Calculated properties

Formula & Symmetry & System & Method & Remark & Result & experimental value \\
\hline
InMnPd$_6$ & P4/mmm, tetragonal & - & PBEsol+SOC & - & net spin moment 0.5 μ_B/atom & - \\
BrCl$_2$IMn$_2$ & R3m, rhombohedral & uniaxially strained by +0.5% along [0001] & r²SCAN+rVV10 & - & net spin moment 1.7 μ_B/atom & - \\
C$_3$In$_2$N$_6$ & C2/m, monoclinic & - & HSE06 hybrid DFT & - & calculated electronic band gap 2.4 eV & - \\
As$_3$Nb$_4$PRh$_4$ & Pm, monoclinic & - & WC & doubtful: it includes the strain energy of another functional's geometry & heat of formation -0.7 eV atom⁻¹ & - \\
GdHS & P4/nmm, tetragonal & - & HSE06 hybrid DFT & - & net spin moment 2.3 μ_B/atom & - \\
Ru$_4$Ta$_3$Zn & R-3m, rhombohedral & - & N12 & - & electronic density of states near the Fermi level (within about 0.2 eV) 0.559 states/eV per atom & - \\
MgCN2 & R-3m & - & vdW-DF-cx & - & electron effective mass m* 0.96 m_0 & - \\
C4H4Br2 & P-1 & - & DFT-LDA & doubtful: it includes the strain energy of another functional's geometry & heat of formation 0.0 eV atom⁻¹ & - \\
GeRu$_2$Si & P2$_1$, monoclinic & - & HSEsol & - & calculated minimum direct energy gap 0.784 eV & RuSi0.5Ge0.5 (alloy, P213): band gap 0.2 eV (electrical transport) \\
CoNiTi & I4mm, tetragonal & pressurized to 7.5 GPa & r2SCAN meta-GGA & - & cell volume per atom 12 Å³/atom & - \\
MgMnCo2 & R-3m & on the lattice of MgMnRh2 & DFT (PBEsol) & doubtful & B$_0$ 62 GPa & - \\
Ta2CrPd9 & P4/mmm & - & SevenNet-l3i5 (machine-learned potential) & - & cell volume per atom 15 Å³/atom & - \\
BaILuO$_6$ & P312, trigonal & - & SevenNet-0 (machine-learned potential) & - & cell volume per atom 17 Å³/atom & - \\
Mn$_8$N & Fm-3m, cubic & - & MACE-MPA-0 (machine-learned potential) & - & lowest zone-center optical phonon frequency (negative if imaginary) 67.72 cm-1 & - \\
Mg$_4$SSe$_4$Zn & P1, triclinic & - & HSE06 hybrid DFT & - & a 5.839 Å; unit-cell parameter b 7.134 Å; lattice parameter c 7.150 Å; ρ$_{calc}$ 3.412 g/cm^3; mean nearest-neighbour (NN) spacing 2.470 Å; minimum first-shell distance around S 2.376 Å & - \\
AlO$_6$Pb$_2$Ta & P4/mmm, tetragonal & - & DFT (PBEsol) & doubtful & electron effective mass m* 0.41 m_0 & - \\